DFT results

compound, symmetry, system, method, calculated band gap [eV], observed
gamma-Si3N4, Fd-3m, at 15 GPa, HSE06@PBE, 4.9, "Si3N4 (Fd-3m) at ambient pressure: band gap 4.85 eV (powder, soft X-ray emission and absorption)"